Computed values

The (1 0 0) surface of monoclinic HfN2Ti (space group C2/m) (thickness t = 9.3 Å) was studied in r2SCAN meta-GGA, where its theoretical band gap equals 0.00 eV.
The (1 0 0) surface of tetragonal Fe4Ge2Yb (space group P42/mnm) (thickness t = 7.1 Å) was studied in r2SCAN meta-GGA (remark: 4f levels left out), where its theoretical band gap equals 0.00 eV.
Within HSE12s+SOC, the (1 1 0) surface of monoclinic strontium pyrotantalate (Sr2Ta2O7) (space group C2/m) (thickness t = 11.2 Å) is found to have a theoretical band gap of 5.66 eV. In experiments on bulk Sr2Ta2O7 (Cmcm), the band gap is 4.6 eV.
monoclinic Mg3SSe3Sn (space group Cm) was studied in MN15, where its theoretical band gap equals 3.11 eV.
Within DFT-LDA, the (1 1 0) surface of tetragonal MoTa4W (space group P4/mmm) (thickness t = 6.8 Å) is found to have a theoretical band gap of 0.00 eV.
The (110) surface of RbCl2F (space group P4/mmm) (11.2 Å film) was studied in HSE06 hybrid DFT, where its theoretical band gap equals 4.24 eV.
Within DFT (PBEsol), FeSeO4 (space group Pmn21) (remark: not the ground state) is found to have a theoretical band gap of 0.00 eV.
tetragonal Al2GeS (space group I-42d) was studied in DFT-LDA, where its theoretical band gap equals 1.16 eV.